Calculated properties

crystal & space group & system & theory & remark & computed VBM–CBM gap [eV] & measured \\
\hline
MgBe2N2 & P-3m1 & - & HSE06@PBE & - & 5.4 & - \\
KCdSb & P4/nmm, #129 & (001)-plane biaxial strain: -2% & B3LYP & - & 0.8 & - \\
TiFeTe$_{4}$ & P2/m, #10 & - & DFT-HSE06 & not the ground state & 0.0 & - \\
ZrSnSe$_{4}$ & P-3m1, #164 & - & DFT-HSE06 & - & 0.8 & - \\
LaCuS$_{2}$ & P2$_{1}$/c, #14 & - & MS2 & - & 1.4 & - \\
LuAlNb$_{2}$O$_{8}$ & Cm, #8 & - & rSCAN & - & 3.5 & - \\
Sc$_{2}$In$_{3}$AlN$_{6}$ & Pmmm, #47 & - & RPBE & - & 0.9 & - \\
InSe & - & freestanding sheet & DFT-PBEsol & - & 1.6 & - \\
LaYAl2O6 & R32 & +2.4% biaxial strain in the (0001) plane, other dimensions held & PBE0@PBE & - & 7.4 & - \\
CdSn$_{3}$O$_{4}$ & - & freestanding sheet, with the lattice vectors of MgSn$_{3}$O$_{4}$ & DFT-r2SCAN & - & 1.5 & - \\
TiO$_{2}$ & P3$_{2}$21, #154 & - & GW (G0W0 from PBE) & - & 5.6 & TiO2 (phase not stated): band gap 3.0 eV (298 K) \\
HgMnTe$_{2}$ & P-4m2, #115 & - & DFT-PBEsol & - & 0.6 & - \\
HfGeO$_{4}$ & Cmmm, #65 & under uniaxial strain of +0.75% in the [010] direction & HSE06@PBE & - & 3.2 & - \\
ordered Ta$_{0.5}$Nb$_{0.5}$C & Pmmn, #59 & - & r²SCAN+rVV10 & - & 0.0 & - \\
CoRuCu$_{4}$ & P4/mmm, #123 & - & AM05 & - & 0.0 & - \\
WMoS2Se2 & R3m & at 1 GPa & PBE+D3(BJ) & - & 0.5 & WMoS2Se2 (alloy, P63/mmc): optical gap 1.74 eV (nanostructure, UV-Vis absorbance) \\